Formula  Symmetry  Method  Cell volume per atom [A^3/atom]  observed
La2Ti3O9  #12  r2SCAN+rVV10  12.4  -
CaHf4O9  #2  r²SCAN  11.8  -
HgZn2BeTe4  I-42m  r²SCAN  28.4  -
NaOH·H2O  #61  r2SCAN+rVV10  8.5  -
Li3Ag14HBr18  #157  r2SCAN+D4  27.5  -
Ca2HfP2Se  #164  rev-vdW-DF2  22.1  -
KSr7V4O16TeI  #1  HSEsol  18.2  -
KPt2B  #123  r2SCAN+rVV10  21.7  -
CeZr3C2N2  #11  r²SCAN  13.5  -
Li3Zn2In3Se4S4  P21/m  r2SCAN+rVV10  23.4  -
Cs3ZrNbAs4  P212121  r²SCAN  39.8  -
Cu3Nb2O8  #2  r2SCAN+U  11.5  -
ZnGeF6  #148  r2SCAN+rVV10  11.3  -
Na2ZnTiO4  #7  r²SCAN  13.7  -
BSe  Cmc21  r2SCAN+D4  16.7  -
HfSi2O6  #15  r²SCAN  12.7  -
Ca2Mg(CN2)3  R-3c  r2SCAN+rVV10  13.0  -
HfGeSi  #63  GGA-PBEsol  16.6  -
ThOs2P2  #129  r²SCAN  16.7  -
defect chalcopyrite ZnIn2Te4  -  GGA-PBEsol  32.7  -
V2Al3C  #194  r2SCAN+rVV10  13.3  -
La2O3  #167  r2SCAN+rVV10  17.4  La2O3 (Ia-3): volume 18.62 Å³/atom (diffraction)
AlB2-type ZrB2  P6/mmm  r²SCAN  10.3  volume 10.18 Å³/atom (diffraction)
Be5Se3F10  #148  HSE  15.6  -
Mn4BBi2  #87  r²SCAN  17.8  -
ZnGeTeO6  P312  HSE  10.8  -
MnSi2  Cmce  r²SCAN  13.0  -
In2Ga3O6(AsO4)  #147  r2SCAN+rVV10  11.4  -
BeAl2GeO6  Pnma  r²SCAN  8.5  -
Mg2HgZnS4  #121  r²SCAN  22.5  -
RbNbSe2  #194  r2SCAN+rVV10  23.7  -
Pd6Ge2Bi  #189  r2SCAN+rVV10  16.0  -